DFT results

[DFT (PBEsol)] TaNb2Si6 [I212121], I212121 order with 67% unlike pairs: atomic volume = 14.4 A^3/atom
[r2SCAN+SOC] trigonal Hf2RhCu3Al2 [P3m1]: DOS near E_F (about ±0.2 eV) = 0.453 states/eV per atom
[r2SCAN meta-GGA] trigonal Ba6SbP5 [P31m]: average electron effective mass = 0.37 m_e
[PET-OMat-S (machine-learned potential)] tetragonal Ag8Al [I4/mmm]: Hill-averaged shear modulus G_H = 22.31 GPa, Young's modulus (Voigt–Reuss–Hill average) = 61.75 GPa, c11 = 130.5 GPa, c12 = 55.10 GPa, c13 = 81.22 GPa, c33 = 103.0 GPa
[WC] Ga3AlNBi3 [Pmm2] (remark: doubtful: it includes the strain energy of another functional's geometry): enthalpy of formation = 0.09 eV/atom
[r2SCAN+D3(BJ)] PtTe2 [P-3m1]: DOS near E_F (about ±0.2 eV) = 0.388 states/eV per atom, mean Fermi velocity ⟨v_F⟩ = 5.631 10⁵ m/s
[HSE06+BSE] wurtzite beryllium oxide [P6_3mc], -1.2% [1-100] uniaxial strain: binding energy E_bind of the lowest momentum-direct exciton = 0.662 eV, lowest dipole-allowed exciton energy = 9.027 eV, n_BSE(589 nm) = 1.790; vs experiment: unstrained BeO (hexagonal, P63mc): refractive index = 1.719 (293 K); unstrained BeO (wurtzite, P63mc): exciton binding energy = 175 meV
[DFT (PBEsol)] sulvanite copper niobium sulfide: enthalpy of formation = -0.63 eV/atom
[HSE06+D3] hexagonal ordered InTe0.5Se0.5 [P-6m2]: calculated band-gap energy = 0.72 eV
[MS2] trigonal SrMg2Te3 [P-3m1]: average electron effective mass = 0.29 m_e
[DFT (PBEsol)] tetragonal Ni9Al2Si [P4/mmm], at 1.5 gigapascals: calculated band-gap energy = 0.00 eV
[GFN1-xTB (tight binding)] monoclinic B6As5Sb [Cm], ε_biax = +1% in the (001) plane: atomic volume = 13.8 A^3/atom
[r2SCAN meta-GGA] orthorhombic Y2TaP3O [Immm]: calculated density = 5.605 g cm⁻³, mean nearest-neighbor separation = 2.405 Å, a-axis length = 3.899 Å, unit-cell parameter b = 4.748 Å, c lattice constant = 14.97 Å, mean distance d_avg of the 2 nearest atoms from the P site = 2.552 Å
[DFT (PBEsol)] Co2NiAg3 [P3m1], +2% biaxial strain in the (0001) plane, other dimensions held: mean nearest-neighbor separation = 2.611 Å, shortest bond length from Ni to its first coordination sphere = 2.391 Å, maximum first-shell bond length around nickel = 2.740 Å
[HSE06 hybrid DFT] Ta6O [C2/m], at 6 GPa: calculated band-gap energy = 0.00 eV
[PBEsol+SOC] orthorhombic Ta2RhPt [Cmmm]: DOS near E_F (about ±0.2 eV) = 0.684 states/eV per atom
[PET-OMAD-S (machine-learned potential)] PdAu3Ga6 [P3m1]: atomic volume = 18.1 A^3/atom
[HSE06+BSE] tetragonal carbon disulfide (CS2) [P4_2/mnm], at 2 gigapascals: binding energy E_bind of the lowest momentum-direct exciton = 1.580 eV, lowest dipole-allowed exciton energy = 2.073 eV
[r2SCAN meta-GGA] VAu [P4/mmm], +3% uniaxial strain along [001], other dimensions held (remark: doubtful): DOS near E_F (about ±0.2 eV) = 1.204 states/eV per atom
[DFT (PBEsol)] orthorhombic Hf2SnSiO8 [Cmm2]: enthalpy of formation = -2.87 eV/atom
[r2SCAN meta-GGA] tetragonal LaAuCuGa2 [P4/nmm], ε_biax = -0.5% in the (001) plane (remark: doubtful): E_strained − E_unstrained = 0.406 meV per atom
[r2SCAN meta-GGA] TaP [Cmcm]: calculated density = 11.34 g cm⁻³, mean nearest-neighbor separation = 2.502 Å, a-axis length = 3.196 Å, unit-cell parameter b = 8.925 Å, c lattice constant = 4.351 Å, mean distance d_avg of the 2 nearest atoms from the P site = 2.502 Å; vs experiment: TaP (tetragonal, I41md): density = 11.15 g/cm³ (theoretical density)
[PBEsol+D3] parawollastonite-type cadmium metasilicate, -1% [010] uniaxial strain: calculated lowest direct band-gap energy E_dir = 2.725 eV; vs experiment: unstrained CdSiO3 (P21/c): band gap = 5.1 eV (powder, 10 K, synchrotron UV-VUV luminescence excitation edge)
[HSE06 hybrid DFT] Ge2SnSSe2 [C2]: calculated band-gap energy = 0.18 eV
[MS-PBEl] Ti3MoCo2 [P-3m1]: DOS near E_F (about ±0.2 eV) = 0.473 states/eV per atom
[HSE06 hybrid DFT] trigonal BaMgCu2P2 [P-3m1] (remark: doubtful: it includes the strain energy of another functional's geometry): enthalpy of formation = -0.70 eV/atom
[HSE06 hybrid DFT] monoclinic chromium selenide bromide (CrSeBr) [C2/m], lattice parameters set to CrTeBr values: largest on-site spin moment = 3.268 Bohr magnetons
[HSE06 hybrid DFT] monoclinic IrSbP [P2_1/c]: a-axis length = 6.201 Å, unit-cell parameter b = 6.162 Å, c lattice constant = 6.230 Å, calculated density = 10.42 g cm⁻³, mean nearest-neighbor separation = 2.410 Å, conventional unit cell angle β = 112.6 degrees
[HISS] trigonal NiAgPd2In2 [P3m1], ε_biax = +1% in the (11-20) plane: atomic volume = 16.3 A^3/atom
[revTPSS] NbV2Si6 [C222], on the lattice of NbV2Ge6: DOS near E_F (about ±0.2 eV) = 0.525 states/eV per atom
[HSE06 hybrid DFT] Ca2Al3GaB4O14 [R3] (remark: doubtful: it includes the strain energy of another functional's geometry): enthalpy of formation = -2.88 eV/atom
[r2SCAN meta-GGA] Ba2NiAl [R3m], on the lattice of Ba2PtAl: mean nearest-neighbor separation = 2.974 Å, mean distance d_avg of the 3 nearest atoms from the Ni site = 2.561 Å